Task: estimate the SCAN result for a neutral Ga vacancy (site 2 of 4) in Ga4PAs3 [R3m] (under -0.5% of biaxial strain in the (0001) plane ({111} on the underlying cubic axes), 32-atom cell).
Answer: calculated widest gap near the Fermi level 0.643 eV and calculated gap between filled and empty levels 0.000 eV
Experimentally, Ga4PAs3 (alloy, F-43m) has a band gap of 1.72 eV (film, photoluminescence).

Q: What does DFT-LDA give for a two-dimensional (2D) nanosheet of 2H-NbS2 (4 layers)?
A: The work function is 6.37 eV.

Task: estimate the PBE+D3(BJ) result for a two-dimensional (2D) nanosheet of ZrHfSe2Te2 [Pm] (2 layers).
Answer: cleavage energy 0.49 J/m2

Task: estimate the DFT (PBE) result for hcp Hf(11-20) surface [P6_3/mmc] (6.4 Å film).
Answer: mean distance to the nearest neighbour 3.023 Å, distance between the film's outermost nuclei 4.516 Å and shortest distance between two atoms 3.023 Å

Q: What does rSCAN give for B2AsSb(11-20) surface [R3m] (7.1 Å film)?
A: The calculated smallest direct gap is 1.027 eV.

Q: What does MACE-MPA-0 (machine-learned potential) give for a neutral Cd-on-Se antisite (next to 1 Cd and 3 Zn) in Cd3ZnSe2Te2 [P3m1] (32-atom cell, from the pure elements)?
A: The formation energy is 2.51 eV.

Q: What does DFT (PBE) give for Sb substituting for Sn in MgCu4Sn [F-43m] (1 in 4)?
A: The density of states within about 0.4 eV of the Fermi level is 0.184 states/eV per atom.

Task: estimate the SevenNet-l3i5+D3(BJ) (machine-learned potential) result for TaNaO3 [R3c] (remark: doubtful).
Answer: volume 12.0 Å³/atom
In the lab, TaNaO3 (Pnma) shows a volume of 11.74 Å³/atom (diffraction).

Q: What does DFT (PBEsol) give for neutral In_Ga in GaIn2ScN4 [P3m1] (32-atom cell)?
A: The calculated widest gap near the Fermi level is 0.657 eV and the calculated gap between filled and empty levels is 0.657 eV.

Q: What does r²SCAN+D3(BJ) give for neutral V_Bi in BiLi3 [P6_3/mmc] (24-atom cell, Li-rich) (remark: doubtful: it includes the strain energy of another functional's geometry)?
A: The formation energy is 1.06 eV.

Q: What does optB88-vdW give for AlGa2SbAs2(100) surface [I-4m2] (8.2 Å film)?
A: The ionization energy is 4.90 eV.

Q: What does DFT (PBE) give for a two-dimensional (2D) nanosheet of Sb2Te3 (under -0.5% of biaxial strain in its plane)?
A: The ionization energy is 4.80 eV.